1. rock-salt PbTe (Fm-3m), -1.2% uniaxial strain along [001]: DFT-PBEsol volume per atom 32.8 Å³/atom [measured: unstrained PbTe (Fm-3m): volume 33.36 Å³/atom (120 K, diffraction)]